monoclinic LaAuO3 in P2_1/m / r2SCAN / volume 15.8 Å³ per atom [lab value: LaAuO3 (Pbcm): volume 15.02 Å³/atom (diffraction)]